Simulation summary

With PET-MAD-S 1.6 (machine-learned potential), we obtain for Ta5NbV2C8 in P2/m (+1.5% uniaxial strain along [100]) a cell volume per atom of 10.7 A^3/atom.
With PBE, we obtain for KPtIn in F-43m a cell volume per atom of 28.4 A^3/atom.
Calculations on TaWN2 in P3m1 (-2% uniaxial strain along [0001]) with LDA yield a cell volume per atom of 12.1 A^3/atom.
With rev-vdW-DF2, we obtain for GeSb2Se4 in I-4m2 a cell volume per atom of 26.2 A^3/atom.
Calculations on Cd3Cr4O6F6 in I-43m with PBE+U yield a cell volume per atom of 18.3 A^3/atom.
With LDA, we obtain for Si7C4Ge3 in Imm2 (-3.6% biaxial strain in the (001) plane) a cell volume per atom of 12.9 A^3/atom.
Calculations on TaMoN2 in P-3m1 with PET-OMAD-S (machine-learned potential) yield a cell volume per atom of 10.2 A^3/atom.
With MEAM (force field), we obtain for MnFeCo6 in P4/mmm (-0.8% uniaxial strain along [110]) a cell volume per atom of 11.2 A^3/atom.
With CHGNet 0.3.0 (machine-learned potential), we obtain for TaNbO5 in P2/m (-0.5% biaxial strain in the (100) plane) a cell volume per atom of 18.2 A^3/atom.
With GFN1-xTB (tight binding), we obtain for wurtzite GaP in P63mc a cell volume per atom of 22.5 A^3/atom. In experiments on GaP (F-43m), the volume is 20.24 Å³/atom (diffraction).
Calculations on RhCo3 in P-6m2 with PBE yield a cell volume per atom of 11.9 A^3/atom.
With PW91, we obtain for B2 TiRu (-2.4% uniaxial strain along [110]) a cell volume per atom of 14.5 A^3/atom. Experiment gives unstrained TiRu (Pm-3m) a volume of 14.42 Å³/atom (diffraction).
With PBEsol, we obtain for stannite Cu2ZnSnSe4 (at 8 GPa) a cell volume per atom of 20.6 A^3/atom. Experiment gives Cu2ZnSnSe4 (I-42m) at ambient pressure a volume of 22.93 Å³/atom (diffraction).
With PBE+D3(BJ), we obtain for HfZrNbS6 in P3m1 (+1.2% biaxial strain in the (0001) plane) a cell volume per atom of 20.9 A^3/atom.
With PET-OMat-S+D3(BJ) (machine-learned potential), we obtain for Au5HCl4 in I4/mmm a cell volume per atom of 23.9 A^3/atom.
Calculations on Pb2HfTiO6 in P4mm (+1% uniaxial strain along [001]) with PBEsol yield a cell volume per atom of 13.3 A^3/atom.
Calculations on NbTi3O8 in Immm (-1.5% biaxial strain in the (001) plane) with PET-OMat-S (machine-learned potential) yield a cell volume per atom of 10.9 A^3/atom.
With PBE, we obtain for diaspore (AlHO2) in Pnma a cell volume per atom of 7.6 A^3/atom. In the lab, it shows a volume of 7.37 Å³/atom (diffraction).
Calculations on NbSi2C3 in P3m1 with LDA yield a cell volume per atom of 11.3 A^3/atom.
Calculations on LaCuOSe in P4/nmm with MACE-MPA-0+D3(BJ) (machine-learned potential) yield a cell volume per atom of 17.6 A^3/atom. In the lab, it shows a volume of 18.19 Å³/atom (diffraction).
With PET-MAD-S 1.6 (machine-learned potential), we obtain for PbCaHf2O6 in P4/mmm (at 3 GPa) a cell volume per atom of 13.6 A^3/atom.
With r²SCAN, we obtain for HfZrAlN3 in P3m1 a cell volume per atom of 10.7 A^3/atom.
With SevenNet-0 (machine-learned potential), we obtain for KAlZr2O6 in Amm2 a cell volume per atom of 19.0 A^3/atom.
With PET-OMat-S (machine-learned potential), we obtain for In3GaP4 in R3m (+1% uniaxial strain along [0001]) a cell volume per atom of 25.2 A^3/atom.